Formula; Symmetry; Method; Modulus of rigidity (G) [GPa]; Young's modulus E [GPa]; Poisson ratio (ν); ρ_calc [g/cc]; Bulk modulus under hydrostatic loading [GPa]; Universal anisotropy; experiment
YNi2IrB; P4/mmm; r²SCAN; 56.6; 154; 0.36; 10; 176; 2.2; -
NbPCl10; P-1; r2SCAN+rVV10; 7.0; 17.6; 0.26; 2.57; 12.2; 0.35; -
Cs2LiRuBr6; P-3m1; r2SCAN+rVV10; 8.5; 21.9; 0.29; 4.68; 17.6; 1.2; -
europium hydride chloride; P4/nmm; r²SCAN; 28.6; 70.9; 0.24; 5.61; 45.2; 0.28; -
HoAu3Al7; R-3c; r²SCAN; 69.6; 174; 0.25; 8.03; 114; 0.22; -
Ni5Si3; P63/mcm; r²SCAN; 65.6; 176; 0.34; 7.05; 187; 0.76; Ni5Si3 (phase not stated): Young's modulus 176.58 GPa
Ti2Pt2GaBi; I-42d; r²SCAN; 52.7; 140; 0.33; 10.9; 139; 0.24; -
Mn3VO8; Cmc21; r2SCAN+U; 79.7; 204; 0.28; 4.65; 151; 0.26; -
calcite calcium carbonate; -; r²SCAN; 33.7; 89.0; 0.32; 2.71; 79.3; 1.8; shear modulus 32 GPa (calcite, 298 K, polycrystalline average), Young's modulus 85 GPa (calcite), Poisson's ratio 0.317 (calcite, 298 K, Hill average of single-crystal stiffnesses, ultrasonic pulse), density 2.7 g/cm³ (298 K), bulk modulus 73.3 GPa (295 K, Voigt-Reuss-Hill average of measured elastic constants)
Ga2SeS2; I41md; r2SCAN+rVV10; 22.9; 55.9; 0.22; 3.86; 32.8; 0.55; -
Sr3Ni; Cmcm; r2SCAN+rVV10; 9.2; 23.8; 0.29; 3.55; 18.1; 0.60; -
Zr2RhAu3; P4mm; r²SCAN; 35.5; 99.6; 0.40; 13.4; 168; 24; -